Q: What does DFT-r2SCAN give for Be2CuBS4 [Pc, no. 7]?
A: The volume is 14.3 Å³ per atom.

Q: What does a learned potential, quasi-harmonic to first order, on a structure that the potential relaxed and DFT didn't give for Rh2MgGe [Fm-3m, no. 225]?
A: The thermal expansion along c at 300 K by a learned potential is 11.1 10⁻⁶/K.

Q: What does r²SCAN+rVV10 give for Sn2TlCl5 [I4/mcm, no. 140]?
A: The density is 4.73 g/cm³, the energy above competing phases is -17 meV/atom and the cohesive energy is 3.22 eV/atom.

Q: What does DFT-HSE06 give for UCu2O2Cl4 [I4/m, no. 87]?
A: The calculated band gap is 2.45 eV.

Task: estimate the DFT-r2SCAN result for Li2CaC [Pmmn].
Answer: net moment 0.00 μB per atom

Q: What does r²SCAN+rVV10 give for double perovskite BiKCs2F6?
A: The highest vibration at Γ, without the longitudinal shift is 478 cm⁻¹.

Task: estimate the DFT-HSE06 result for Li3Ge4Br11 [C2/m, no. 12].
Answer: calculated band gap 3.29 eV

Task: estimate the r²SCAN+rVV10 result for AgAuF4 [C2/m].
Answer: net moment 0.00 μB per atom

Task: estimate the DFT-HSE06 result for NbTlO4 [P2/c, no. 13].
Answer: volume 12.7 Å³ per atom

Task: estimate the DFT-r2SCAN result for LiSbTeO6 [R3, no. 146].
Answer: energy of formation -1.43 eV per atom

Task: estimate the a learned potential, harmonic, on a structure that the potential relaxed and DFT didn't result for Ca4KB3N6 [Im-3m, no. 229].
Answer: lowest optical phonon at Γ (negative if imaginary) by a learned potential -133 cm⁻¹, highest phonon at Γ without the LO shift by a learned potential 1785 cm⁻¹, lowest phonon among the waves that double the cell (negative if imaginary) by a learned potential -149 cm⁻¹, most imaginary phonon (negative, or 0 if there is none) by a learned potential -149 cm⁻¹ and top of the phonon spectrum by a learned potential 1846 cm⁻¹

Task: estimate the DFT-r2SCAN result for delta-AlO2H [Pmn21, no. 31].
Answer: energy of formation -2.48 eV per atom
Experimentally, Al2O3(H2O) (phase not stated) has a formation enthalpy of -471 kcal/mol, or -2.55 eV/atom (298 K).

Task: estimate the DFT-PBEsol result for defect chalcopyrite In2ZnTe4.
Answer: calculated band gap 0.87 eV
Experimentally, it has a band gap of 1.4 eV (roughly, a direct gap, at an unstated temperature, by optical absorption).

Task: estimate the r²SCAN+rVV10 result for BaPbS2 [P4/mmm].
Answer: calculated band gap 1.38 eV

Task: estimate the Boltzmann equation in PET-MAD, on a structure that the potential relaxed and DFT didn't result for Sr2GeO4 [P21/c] (temperature: 300).
Answer: mean lattice thermal conductivity at 300 K by the Boltzmann equation in a learned potential 1.97 W/(m K), lattice thermal conductivity in its best direction at 300 K by the Boltzmann equation in a learned potential 2.40 W/(m K), lattice thermal conductivity in its worst direction at 300 K by the Boltzmann equation in a learned potential 1.58 W/(m K), ratio of the best direction's lattice thermal conductivity to the worst's at 300 K by the Boltzmann equation in a learned potential 1.52, mean lattice thermal conductivity with one isotope of each element at 300 K by the Boltzmann equation in a learned potential 1.98 W/(m K) and mean width of the phonons, as a share of their frequency, at 300 K by the Boltzmann equation in a learned potential 3.3 %

Q: What does DFT-r2SCAN give for Ga4Ti3 [P4/mbm, no. 127]?
A: The largest atomic moment is 0.62 μB, the magnetisation is 0.00 T, the size of the spin polarisation at Fermi level is 0.0 % and the lead of parallel spins over the best other order is -7.8 meV per magnetic atom.